DFT results

crystal, space group, theory, result, experimental value
BaSbO3, C2/m, DFT-HSE06, calculated energy gap 1.54 eV, "BaSbO3 (breathing-distorted cubic perovskite, Fm-3m): smallest direct gap 2.54 eV (powder, 300 K, diffuse reflectance spectroscopy)"
Sc3CuPt, P2/m, DFT-r2SCAN, E_f -0.64 eV per atom, -